Calculated properties

[Boltzmann equation in PET-MAD, on a structure that the potential relaxed and DFT didn't] AgGaS2 in I-42d, temperature: 300: relative coherence contribution to the lattice thermal conductivity at room temperature (BTE, machine-learned potential) = 12.50 %, proportion of heat-carrying phonon scattering due to 4-phonon interactions at room temperature (Peierls-Boltzmann equation, machine-learning force field) = 26.6 %, mean free path above which phonons carry half of the heat at room temperature (Boltzmann transport, machine-learned potential) = 12.2 nm, lattice contribution to the a-axis thermal conductivity at room temperature (MLFF + BTE) = 1.05 W/m-K, BTE-calculated LTC along the b axis at room temperature using a machine-learning force field (MLFF) = 1.05 W/m-K, lattice thermal conductivity along [001] at room temperature obtained by solving the BTE with MLIP force constants = 0.88 W/m-K; vs observed: thermal conductivity = 1.5 W/(m K) (in the basal plane, 300 K), thermal conductivity = 1.4 W/(m K) (along c, 293 K)